rhombohedral Ti2RhC (R-3m, rhombohedral), B_C, 1 out of 7 / DFT (r2SCAN) / cell length a 3.005 Å / cell length c 19.60 Å / average distance from the impurity site to the 6 nearest atoms 2.159 Å / per-atom volume change ΔV/V0 0.831 %
tetragonal Bi2SOTe (I-4m2, tetragonal) / DFT (r2SCAN) / ρ 8.177 g/cm^3 / average distance from each atom to its closest neighbor 2.769 Å / average bond length from O to its 4 closest atoms 2.572 Å / average bond length from S to its 4 closest atoms 2.572 Å
monoclinic Er2Si2O7 (erbium disilicate) (C2/m, monoclinic) / DFT (PBEsol) / largest single-site spin moment (m_max) 2.882 μ_B [experiment: ordered moment = 6.61 μB (for Er, at 0.32 K, by neutron diffraction, on a powder)]
In2Si2O7 (Fd-3m), Se substituting for In, 1 in 8 / PET-OMat-S (machine-learned potential) / substitution energy E_sub 4.56 eV
monoclinic Y2NiSi2 (C2/m, monoclinic) / DFT (r2SCAN) / electronic DOS in a window of about ±0.4 eV centered on the Fermi energy 0.614 states/eV per atom
monoclinic Pb7S3Se4 (Cm, monoclinic), As_Se (site 1 of 4), 1 out of 12 / hybrid DFT (HSE06) (remark: doubtful: it includes the strain energy of another functional's geometry) / substitution energy E_sub 1.86 eV
(10-10)-oriented rhombohedral MgPb3S2Se2 surface (R-3m, rhombohedral), 4.7 Å thick film / r2SCAN+rVV10 (remark: doubtful: it includes the strain energy of another functional's geometry) / surface energy 0.36 J m-2
monoclinic ZrSnPtSe5S (Cm, monoclinic) / r2SCAN+rVV10 / average electron effective mass 0.80 m_e
(100)-oriented orthorhombic WAg surface (Cmme, orthorhombic), 7.9 Å thick film / MACE-MPA-0 (machine-learned potential) / surface energy 1.84 J m-2
hexagonal Y2Cu2Te (P-6m2, hexagonal) / DFT (LDA) / electronic DOS in a window of about ±0.4 eV centered on the Fermi energy 0.611 states/eV per atom
tetragonal NiAg2Zn5 (I4/mmm, tetragonal), V_Zn^{×} (13-fold site), 32-atom host supercell, chemical potentials taken from the elemental phases / vdW-DF2 (remark: doubtful: it includes the strain energy of another functional's geometry) / E_f -1.32 eV
haydeeite (MgH6Cu3O6Cl2), V_Cu^{×}, 36 atoms per supercell / HLE17 (remark: doubtful) / calculated maximum gap around the Fermi energy 3.917 eV / calculated energy of the lowest unoccupied state relative to the highest occupied state 0.000 eV
tetragonal MgLa3Al2 (P4/mmm, tetragonal) / DFT (r2SCAN) / E_f -0.30 eV atom⁻¹
triclinic CdHgZnSe3 (P1, triclinic), V_Zn^{×} (site 1 of 2), 24 atoms per supercell / hybrid DFT (HSE06) / calculated maximum gap around the Fermi energy 1.147 eV / calculated energy of the lowest unoccupied state relative to the highest occupied state 0.000 eV
FePt2, (10-10) slab, with a thickness of about 13 Å / HISS / workfunction 4.90 eV
orthorhombic RbKAlF5 (Pmmm, orthorhombic), Sr_K, 1 out of 4 / hybrid DFT (HSE06) / calculated maximum gap around the Fermi energy 8.123 eV / calculated energy of the lowest unoccupied state relative to the highest occupied state 0.000 eV
orthorhombic Pb2SnSSe2 (Imm2, orthorhombic) / PET-OMAD-S (machine-learned potential) / Hill-averaged shear modulus GH 22.69 GPa / VRH-averaged elastic modulus E 59.21 GPa / Poisson's ratio νH in the Hill approximation 0.305 / longitudinal sound speed in the polycrystalline material 3.288 km/s / polycrystalline transverse sound velocity 1.742 km/s / ΘD (elastic) 193.8 K
BaCuAlSi2 (I-4m2), Sn substituting for Si, 1 in 10 / OFR2 (remark: doubtful: it includes the strain energy of another functional's geometry) / substitution energy E_sub -0.02 eV
monoclinic Zn5SeTe4 (Cm, monoclinic) / DFT (r2SCAN) / harmonic average of the effective mass of holes over crystal directions 0.252 m_e
Ag2IrF6 (P-31m), neutral O interstitial, 27-atom cell / DFT (PBEsol) (remark: doubtful: the cell isn't fully relaxed) / electronic DOS in a window of about ±0.4 eV centered on the Fermi energy 0.498 states/eV per atom / spin polarisation in the vicinity of the Fermi level -40.89 % / M_tot per cell 0.986 μ_B / largest single-site spin moment (m_max) 0.613 μ_B
TiSi3O8 (C2) / hybrid DFT (HSE06) / calculated maximum gap around the Fermi energy 6.251 eV / calculated energy of the lowest unoccupied state relative to the highest occupied state 6.251 eV
rhombohedral In6AlP5Sb2 (R3m, rhombohedral), S_P (site 2 of 5), 20% S doping / optB88-vdW (remark: doubtful) / M_tot per cell 0.074 μ_B / largest single-site spin moment (m_max) 0.015 μ_B
orthorhombic ZnSi2O5 (Cmcm, orthorhombic) / DFT (PBEsol) / average volume per atom 9.6 Å³ per atom
TlGaF6 (R-3) / hybrid DFT (HSE06) / calculated maximum gap around the Fermi energy 4.967 eV / calculated energy of the lowest unoccupied state relative to the highest occupied state 4.967 eV